Computed values

As2Te3 [Ia-3] by r2SCAN+D4 => compression modulus 19 GPa [expt.: As2Te3 (C2/m): bulk modulus 24 GPa (powder, high-pressure X-ray diffraction)]